Ga₂Te₂ClBr (space group #2), P1̄ chemical order, 100% hetero-pairs / r²SCAN+D3(BJ) / volume 32.0 Å³ per atom
W₂Nb (space group #63) / r2SCAN / volume 16.5 Å³ per atom
MgHfRh4Zn2 (space group I4mm) / r2SCAN / volume 14.5 Å³ per atom
CsKIn2F6 (space group R3) / CHGNet 0.3.0+D3(BJ) (machine-learned potential) / volume 19.8 Å³ per atom
Ti₃S₄Te₂ (space group #156) / r²SCAN+D3(BJ) / volume 21.7 Å³ per atom
Cd₄HgSeTe₄ (space group #107) / PET-OMAD-S (machine-learned potential) / volume 26.2 Å³ per atom
Ni₂AuAl (space group #216) / PBEsol / volume 12.8 Å³ per atom
PdNi2InSb (space group P3m1) / LDA / volume 15.6 Å³ per atom
Sc4RhCu2Ga (space group R-3m) / r2SCAN / volume 17.4 Å³ per atom
Ti₂ZrMoS₈ (space group #10) / r²SCAN+rVV10 (remark: doubtful) / volume 20.1 Å³ per atom
Cr2FePt9 (space group P4/mmm) / BEEF-vdW / volume 15.3 Å³ per atom
RuNiCu3Al5 (space group P4mm) / MACE-MPA-0 (machine-learned potential) / volume 13.0 Å³ per atom
YRu₃AlBi (space group #187) / HSE06 (remark: doubtful) / volume 18.7 Å³ per atom
orthorhombic Ti₃Sn, -4.5% biaxial strain parallel to (001) / vdW-DF-cx / volume 16.5 Å³ per atom
C₂₂H₁₂S₄ (space group #2) / vdW-DF2 / volume 11.5 Å³ per atom [measured: volume = 10.92 Å³/atom (93 K, diffraction)]
TaSe₂ (space group #42), -1% biaxial strain parallel to (010) / r²SCAN+D3(BJ) / volume 22.0 Å³ per atom [measured: unstrained TaSe2 (P63/mmc): volume = 21.67 Å³/atom (diffraction)]
Ag2ZnI4 (space group Aem2) / PET-MAD-S 1.6 (machine-learned potential) / volume 35.8 Å³ per atom
AuSbAs (space group P213), at 1 GPa / PBEsol / volume 22.0 Å³ per atom
HfSn₂Te₆ (space group #12), -1.5% [001] uniaxial strain / rev-vdW-DF2 / volume 31.1 Å³ per atom
SiBr4 (space group I-43m) / r²SCAN+D4 / volume 39.0 Å³ per atom [measured: SiBr4 (P21/c): volume = 33.91 Å³/atom (147 K, diffraction)]
1T-SnSe₂ (space group #164) / HSE06+D3 / volume 26.9 Å³ per atom [measured: volume = 25.64 Å³/atom (diffraction)]
FeCo2Pt4Ni (space group P2/m), -0.5% biaxial strain in the (100) plane / PBEsol / volume 13.0 Å³ per atom
CO2 (space group Pnma), started as Pnma / SevenNet-l3i5+D3(BJ) (machine-learned potential) (remark: doubtful: it relaxed to a cell whose proportions differ from the given one's by over 8%) / volume 14.1 Å³ per atom [measured: CO2 (Pa-3): volume = 14.82 Å³/atom (150 K, diffraction)]
CH₅NO₂ (space group #7) / rVV10 (remark: doubtful: two programs disagree under rVV10) / volume 8.8 Å³ per atom